Computed values

crystal, space group, system, method, remark, result, lab value
Ba3As3P3N8O6, P1, -, GGA-PBEsol, doubtful: the cell isn't fully relaxed, electron effective mass m* 0.57 m_0, -
AuPd, P3m1, -, GGA-PBEsol, -, phonon-limited basal-plane resistivity at 300 K 7.861 μΩ cm; e-ph resistivity at 300 K (I ∥ c) 10.53 μΩ cm; λep 0.192; electron mean free path at 300 K 14.63 nm, "AuPd (alloy, Fm-3m): resistivity = 23.53 μΩ cm (293 K, recommended value from a critical evaluation of measurements)"
Ag2In2Zr2Te3Se3, Pm, -, r²SCAN, -, calculated density 6.092 g/cc; mean nearest-neighbour distance 2.810 Å; lattice parameter a 8.952 Å; lattice parameter b 4.098 Å; length of lattice vector c 9.700 Å; conventional unit-cell parameter β 107.2 deg, -
Mo1 V5, P-3m1, biaxially strained by +2.4% in the (0001) plane, OFR2, doubtful, elastic strain energy 6.140 meV/atom, -